Calculations on TaMoAuPt (space group Pmmm) with HSE06 (remark: without LO-TO splitting) yield a highest optical phonon frequency at Γ of 212 cm⁻¹.
With PBEsol, we obtain for Sc<sub>4</sub>Se<sub>3</sub>STe<sub>2</sub> (space group C2) (+1% biaxial strain in the (010) plane) (remark: without LO-TO splitting) a highest optical phonon frequency at Γ of 288 cm⁻¹.
With MACE-MPA-0 (machine-learned potential), we obtain for PtZn<sub>3</sub> (space group P-6m2) (remark: without LO-TO splitting) a highest optical phonon frequency at Γ of 178 cm⁻¹.
Calculations on TaPt (space group Cmcm) with PET-OMat-S (machine-learned potential) (remark: without LO-TO splitting) yield a highest optical phonon frequency at Γ of 176 cm⁻¹.
Calculations on CuO (space group P4<sub>2</sub>/mmc) with PBEsol (remark: without LO-TO splitting) yield a highest optical phonon frequency at Γ of 540 cm⁻¹. In experiments on CuO (monoclinic (tenorite), C2/c), the highest zone-centre phonon is 625 cm⁻¹ (powder, 300 K, Raman spectroscopy).
With PET-OMat-S (machine-learned potential), we obtain for ZrTiBSe (space group R3m) (remark: without LO-TO splitting) a highest optical phonon frequency at Γ of 537 cm⁻¹.
With LDA, we obtain for HfSn2O6 (space group P-31m) (remark: without LO-TO splitting) a highest optical phonon frequency at Γ of 723 cm⁻¹.
With MACE-MPA-0 (machine-learned potential), we obtain for full-Heusler MnCo<sub>2</sub>Al (+1.6% biaxial strain in the (001) plane) (remark: without LO-TO splitting) a highest optical phonon frequency at Γ of 321 cm⁻¹.
Calculations on CdZn<sub>3</sub>SeTe<sub>3</sub> (space group R3m) with r²SCAN+D4 (remark: without LO-TO splitting) yield a highest optical phonon frequency at Γ of 221 cm⁻¹.
Calculations on Cu3Au-type Mn<sub>3</sub>Ge with r2SCAN (remark: without LO-TO splitting) yield a highest optical phonon frequency at Γ of 263 cm⁻¹.
With PET-OMat-S (machine-learned potential), we obtain for Pd<sub>5</sub>Sn (space group C2/m) (remark: without LO-TO splitting) a highest optical phonon frequency at Γ of 198 cm⁻¹.
With PBEsol, we obtain for Lu<sub>2</sub>ZnC (space group P6<sub>3</sub>/mmc) (remark: without LO-TO splitting) a highest optical phonon frequency at Γ of 434 cm⁻¹.
With PBEsol, we obtain for Tl<sub>2</sub>CdZnF<sub>6</sub> (space group P4/mmm) (+1.2% biaxial strain in the (001) plane) (remark: without LO-TO splitting) a highest optical phonon frequency at Γ of 468 cm⁻¹.
Calculations on NaO<sub>3</sub> (space group P2<sub>1</sub>) (-0.5% uniaxial strain along [001]) with PET-OMat-S (machine-learned potential) (remark: without LO-TO splitting) yield a highest optical phonon frequency at Γ of 1053 cm⁻¹.
Calculations on 3R-TaSe<sub>2</sub> (at 4 GPa) with HSE06+D3(BJ) (remark: without LO-TO splitting) yield a highest optical phonon frequency at Γ of 277 cm⁻¹.
Calculations on TiNb2Ta2N5 (space group P3m1) with PBEsol (remark: without LO-TO splitting) yield a highest optical phonon frequency at Γ of 635 cm⁻¹.
With r2SCAN, we obtain for Sc<sub>2</sub>Zr<sub>2</sub>FeRuCo<sub>2</sub> (space group I4mm) (remark: without LO-TO splitting) a highest optical phonon frequency at Γ of 308 cm⁻¹.
With r2SCAN, we obtain for CsNaMoCl<sub>6</sub> (space group P312) (+2.4% biaxial strain in the (0001) plane) (remark: without LO-TO splitting) a highest optical phonon frequency at Γ of 324 cm⁻¹.
With PBEsol, we obtain for Pt<sub>4</sub>SiGe<sub>3</sub> (space group Pmm2) (on the lattice of Sn4SiGe3) (remark: without LO-TO splitting) a highest optical phonon frequency at Γ of 267 cm⁻¹.
With PET-OMAD-S (machine-learned potential), we obtain for BaIn<sub>2</sub>P<sub>2</sub> (space group R-3m) (remark: without LO-TO splitting) a highest optical phonon frequency at Γ of 257 cm⁻¹.
With HSE06, we obtain for KLaS<sub>2</sub> (space group R-3m) (+3% uniaxial strain along [1-100]) (remark: without LO-TO splitting) a highest optical phonon frequency at Γ of 240 cm⁻¹.
With PBEsol, we obtain for Hf<sub>2</sub>SiO (space group P6<sub>3</sub>/mmc) (+1% biaxial strain in the (0001) plane) (remark: without LO-TO splitting) a highest optical phonon frequency at Γ of 454 cm⁻¹.
With rVV10, we obtain for Hf5S3Se5Te2 (space group P3m1) (+4.5% biaxial strain in the (0001) plane, other dimensions held) (remark: without LO-TO splitting) a highest optical phonon frequency at Γ of 268 cm⁻¹.
Calculations on TiAg (space group Pmma) (-1.2% biaxial strain in the (010) plane) with PBEsol (remark: without LO-TO splitting) yield a highest optical phonon frequency at Γ of 236 cm⁻¹.